Crystal, Space group, Case, measured, Functional, Remark, Result
ZnAl2GeO6, P-3m1, -, -, RPA@r²SCAN, -, formation energy from the elements -2.40 eV/atom
Sn3Ge5, I-42m, -, -, DFT-LDA, doubtful: it includes the strain energy of another functional's geometry, ΔH_mix from the I41/amd end members Sn and Ge 34.28 meV atom⁻¹
NbAuIn2, P4/mmm, -, -, r²SCAN+SOC, -, computed bandgap 0.00 eV
Cd3Pt4In, I4/mmm, -, -, DFT (PBEsol), without LO-TO splitting, maximum zone-center phonon frequency (no LO-TO splitting) 183 1/cm
MgCdMo2N4, P-3m1, constrained to the MgZnMo2N4 lattice, -, HSE06 hybrid DFT, -, computed minimum direct energy gap 2.375 eV
Hf2Ti4CN5, P3m1, -, -, DFT (PBEsol), -, average DOS within approximately ±0.4 eV of the Fermi level 0.350 states/eV per atom; GH 191.5 GPa; Young's modulus (Voigt–Reuss–Hill average) 468.3 GPa; C11 526.1 GPa; C12 140.3 GPa; C13 175.9 GPa
Cu2Si, Immm, -, -, DFT (PBEsol), -, lowest Γ-point phonon frequency excluding acoustic modes (imaginary reported as negative) 148.3 1/cm; dimensionless electron–phonon coupling λel-ph 0.416; electron mean free path at room temperature 11.45 nm
Zr2Se, P63/mmc, "biaxially strained by +1.5% in the (11-20) plane, cell otherwise fixed", -, DFT (PBEsol), -, lowest Γ-point phonon frequency excluding acoustic modes (imaginary reported as negative) 76.61 1/cm
Ta2CuAl, I4/mmm, -, -, DFT (PBEsol), without LO-TO splitting, maximum zone-center phonon frequency (no LO-TO splitting) 364 1/cm
SbGa3NAs3, Pm, -, -, r2SCAN meta-GGA, -, lowest Γ-point phonon frequency excluding acoustic modes (imaginary reported as negative) 50.80 1/cm
PtCuZn, I4mm, -, -, SCAN, -, average DOS within approximately ±0.2 eV of the Fermi level 0.234 states/eV per atom; mean Fermi speed 9.326 10⁵ m/s
CuAl, Pm-3m, (001)-plane biaxial strain: +0.8%, unstrained CuAl (C2/m): volume = 14.03 Å³/atom (diffraction), HSE06 hybrid DFT, -, average volume per atom 13.3 Å^3/atom
Zr6AgGa, Pm-3, -, -, DFT (PBEsol), -, computed bandgap 0.00 eV
V2TaIr, P42/mmc, -, -, r2SCAN meta-GGA, -, formation energy from the elements -0.47 eV/atom
MgSnTe2, R-3m, under an applied pressure of 0.5 GPa, -, HSE12s, -, average volume per atom 28.9 Å^3/atom
Ba3Cu2O5, Immm, -, -, CHGNet 0.3.0 (machine-learned potential), -, GH 36.18 GPa; Young's modulus (Voigt–Reuss–Hill average) 95.30 GPa; polycrystalline Poisson's ratio ν (Hill average) 0.317; longitudinal wave velocity of the polycrystalline aggregate 4.698 km s⁻¹; transverse wave speed cT in a polycrystalline solid 2.431 km s⁻¹; Debye temperature from elastic wave velocities 316.4 K
BeCd3S2Se2, R3m, -0.5% biaxial strain in the (10-10) plane, -, r2SCAN meta-GGA, -, average volume per atom 24.0 Å^3/atom
Y3PS2, Immm, -, -, HSE06 hybrid DFT, without LO-TO splitting, maximum zone-center phonon frequency (no LO-TO splitting) 328 1/cm
Cs2Al2As2S, C2/m, under an applied pressure of 2 GPa, -, B3LYP, -, average volume per atom 29.3 Å^3/atom
TiSi2C3, P63mc, +2% uniaxial strain along [0001], -, ωB97X, -, computed bandgap 6.13 eV
ScInGaN3, P3m1, -, -, PET-MAD-S 1.6 (machine-learned potential), without LO-TO splitting, maximum zone-center phonon frequency (no LO-TO splitting) 649 1/cm
CdSc2Ag, P4/mmm, -, -, WC, -, bulk modulus B 90 GPa
RbAu3Si, R3m, -, -, DFT (PBEsol), -, formation energy from the elements -0.20 eV/atom
Sc2SnSe, R-3m, constrained to the Sc2GeSe lattice, -, HSE06 hybrid DFT, -, average DOS within approximately ±0.2 eV of the Fermi level 0.273 states/eV per atom; mean Fermi speed 5.710 10⁵ m/s
V3MoSi2Ge2, Pmm2, -, -, SCAN+rVV10, -, average volume per atom 13.8 Å^3/atom
GaBNP, P3m1, -, -, vdW-DF-cx, -, average volume per atom 12.0 Å^3/atom
TiNb2RuN2, Imm2, constrained to the TiMo2RuN2 lattice, -, r2SCAN meta-GGA, -, dimensionless electron–phonon coupling λel-ph 0.401; electron mean free path at room temperature 3.884 nm
K4CdP2, R-3m, -, -, WC, -, orientationally averaged effective hole mass (harmonic average) 2.086 m_0
α-elemental tin, -, (110)-plane biaxial strain: -0.5%, unstrained Sn (Fd-3m): volume = 34.19 Å³/atom (diffraction), PET-OMat-S (machine-learned potential), -, average volume per atom 36.6 Å^3/atom
ZrPdGeSi, Pmn21, -, -, HSE06 hybrid DFT, -, average DOS within approximately ±0.2 eV of the Fermi level 0.164 states/eV per atom
TiFeIrZn, F-43m, -, -, DFT (PBEsol), -, lowest Γ-point phonon frequency excluding acoustic modes (imaginary reported as negative) 178.6 1/cm
ruthenia, P42/mnm, -, volume = 10.46 Å³/atom (diffraction), DFT-LDA, -, average volume per atom 10.1 Å^3/atom